Simulation summary

Q: What does SevenNet-0 (machine-learned potential) give for AuCuHgSnTe4 (No. 82)?
A: The lowest zone-center optical phonon frequency (negative if imaginary) is 28.73 cm-1.

Task: estimate the MACE-MPA-0 (machine-learned potential) result for La4PTe2S (P2/m) (remark: without LO-TO splitting).
Answer: highest-frequency Γ mode without LO–TO splitting 234 cm-1

Task: estimate the HSE06 result for wurtz-stannite copper zinc silicon sulfide.
Answer: maximum distance from Zn to its first-shell neighbors 2.383 Å

Q: What does r2SCAN give for body-centered cubic metallic lead (uniaxial strain ∥ [001]: +0.5%)?
A: The calculated VBM–CBM gap is 0.00 eV.
In the lab, unstrained Pb (Fm-3m) shows a band gap of 0 eV (a metal, no gap).

Task: estimate the PBEsol result for CaSnAs2O8 (C2/m) (remark: without LO-TO splitting).
Answer: highest-frequency Γ mode without LO–TO splitting 919 cm-1

Task: estimate the LDA result for BiLiO2 (No. 129).
Answer: mh* (harmonic average over directions) 0.263 m_0 and 50th-percentile optical transition energy 3.927 eV

Task: estimate the HSE06+D3(BJ) result for C4H8N3O4As (No. 1) (at 1 gigapascals) (remark: doubtful).
Answer: electron effective mass 3.98 m_0

Q: What does PBEsol give for Ca5CrNi2O8 (No. 123)?
A: The polycrystalline shear wave velocity is 3.941 km s⁻¹ and the Debye temperature from elastic constants is 573.0 K.

Q: What does r2SCAN give for Ti5Ag3 (P4/mmm)?
A: The Debye temperature from elastic constants is 347.2 K.

Q: What does EAM (force field) give for Fe2Ni4Pt (No. 44) (remark: without LO-TO splitting)?
A: The highest-frequency Γ mode without LO–TO splitting is 296 cm-1.

Task: estimate the PET-OMat-S (machine-learned potential) result for RbUO3Cl (P21/m) (+3% uniaxial strain along [100]).
Answer: cell volume per atom 22.5 Å3/atom
Measurements on unstrained RbUO3Cl (P21/m) find a volume of 20.88 Å³/atom (296 K, diffraction).

Task: estimate the r2SCAN+rVV10 result for SiTe (silicon monotelluride) (No. 186).
Answer: cell volume per atom 31.0 Å3/atom